DFT-PBEsol run on Li2MgAg (space group P4/mmm), 1 + 1 superlattice finished: density of states within about 0.4 eV of the Fermi level = 0.343 states/eV per atom, shear modulus (Hill average) = 15.45 GPa, Young's modulus (Hill average) = 40.57 GPa, Poisson's ratio (Hill average) = 0.312
DFT-PBE run on TaSnS4 (space group P2/m) finished: density of states within about 0.4 eV of the Fermi level = 0.320 states/eV per atom
PW91 run on MnFeW2Si4 (space group Pmm2), 1 + 1 superlattice finished: density of states within about 0.4 eV of the Fermi level = 0.633 states/eV per atom, spin polarisation near the Fermi level = 0.76 %, largest spin moment on one atom = 1.162 μB
DFT-PBE run on Hf2CN (space group P4/mmm), 3/3 superlattice finished: density of states within about 0.4 eV of the Fermi level = 0.231 states/eV per atom
DFT-PBEsol run on Ni4SiGe3 (space group Pm) finished: density of states within about 0.4 eV of the Fermi level = 0.324 states/eV per atom
DFT-PBEsol run on CoCuAs2P2 (space group P1), 4 + 4 superlattice finished: density of states within about 0.4 eV of the Fermi level = 0.291 states/eV per atom
DFT-r2SCAN run on Ga4PAsBi2 (space group Cm) finished: density of states within about 0.4 eV of the Fermi level = 0.095 states/eV per atom
PW91 run on Co (space group Fm-3m) finished: density of states within about 0.4 eV of the Fermi level = 1.146 states/eV per atom, spin polarisation near the Fermi level = -67.64 %, largest spin moment on one atom = 1.715 μB; vs experiment: Co (cubic close-packed (fcc), nanocrystalline, Fm-3m): ordered moment = 1.8 μB (film, 21.6 nm, for Co, 300 K, SQUID magnetometry)
PBE+D3 run on CaLa (space group P4/mmm), 3 + 3 superlattice finished: density of states within about 0.4 eV of the Fermi level = 1.409 states/eV per atom
DFT-r2SCAN run on MoWB8 (space group Pmmm), 1/1 superlattice finished: density of states within about 0.4 eV of the Fermi level = 0.095 states/eV per atom
DFT-PBEsol run on ThSiTe (space group I4/mmm) finished: density of states within about 0.4 eV of the Fermi level = 0.297 states/eV per atom
DFT (LDA) run on A15 Nb3Au finished: density of states within about 0.4 eV of the Fermi level = 1.144 states/eV per atom
DFT-PBE run on Ag2CuSn (space group Pm) finished: density of states within about 0.4 eV of the Fermi level = 0.262 states/eV per atom
DFT (LDA) run on Ir2Pd3 (space group Immm) finished: density of states within about 0.4 eV of the Fermi level = 1.361 states/eV per atom
DFT-PBE run on C15 HfZn2 (space group Fd-3m) (remark: doubtful: the average over energy may be far from the value at the Fermi level itself, and can even change the other way) finished: density of states within about 0.4 eV of the Fermi level = 0.885 states/eV per atom
revPBE run on Cd4TeSSe2 (space group Cm), 1/1 superlattice finished: density of states within about 0.4 eV of the Fermi level = 0.137 states/eV per atom